DFT results

When the (010) surface of Cd3HgTe4 [Cm] (11.5 Å film) is calculated with LDA, the electron affinity is 4.15 eV.
We ran PBE+D3(BJ) on a neutral antimony antisite on the selenium site (6-fold site) in Sb2Se2Te [R3m] (biaxial ε_∥ = +3% on (0001), 35 atoms/cell) and found that its computed gap between filled and empty levels is 0.000 eV.
In experiments on MgGeN2 (Pna21), the band gap is 4.28 eV (film, optical transmittance). We ran PBE0@PBE on the (010) facet of wurtzite-derived MgGeN2 (13.3 Å thick) and found that its computed band gap is 4.23 eV.
We ran vdW-DF-cx on a sheet of SnSTe [P3m1] (4 layers) and found that its work function is 5.57 eV.
When the (11-20) surface of Zn2SSe [P3m1] (7.9 Å film) is calculated with PET-OMAD-S (machine-learned potential), the surface energy is 0.37 J/m2.
We ran PBEsol on the (010) facet of W2Mo [Fmmm] (6.7 Å thick) and found that its density of states within about 0.2 eV of the Fermi level is 0.883 states/eV per atom.
We ran PBEsol on the (11-20) facet of TaMoN2 [P3m1] (4.6 Å thick) and found that its mean distance to the nearest neighbour is 1.986 Å, its distance between the film's outermost nuclei is 3.404 Å and its shortest distance between two atoms is 1.947 Å.
In the lab, bulk Pd0.5Co0.5 (alloy) shows a band gap of 0 eV (metallic, no gap). When the (110) surface of CoPd [Pmmm] (8.5 Å film) is calculated with r²SCAN, the computed band gap is 0.00 eV.
Experiment gives MgO (Fm-3m) an electron affinity of 0.85 eV. We ran r²SCAN on the (001) surface of MgO [Fm-3m] (8.4 Å film) and found that its electron affinity is 1.20 eV.
We ran LDA on the (001) facet of MoSi [P213] (9.7 Å thick) and found that its work function is 4.56 eV.
We ran PBEsol on the (0001) facet of Pt2Al3 [P-3m1] (15.7 Å thick) (remark: doubtful: it includes the strain energy of another functional's geometry) and found that its surface energy is 1.63 J/m2.
We ran PET-OMat-S (machine-learned potential) on a substitutional magnesium impurity at the gallium site in GaP [P3m1] (1 out of 18) and found that its substitution energy is 0.30 eV.
When the (010) facet of MgSnO2 [P21/m] (3.5 Å thick) is calculated with LDA, the ionization energy is 5.02 eV.
When the (11-20) facet of CdHgSeTe [R3m] (6.7 Å thick) is calculated with PBEsol, the mean distance to the nearest neighbour is 2.652 Å, the distance between the film's outermost nuclei is 5.049 Å and the shortest distance between two atoms is 2.588 Å.
We ran PBEsol on Au2P3TeI2 [Pm] and found that its formation energy is 0.01 eV/atom.
When Sn4GeC3 [P-43m] is calculated with r²SCAN (remark: doubtful: it includes the strain energy of another functional's geometry), the formation energy is 0.75 eV/atom.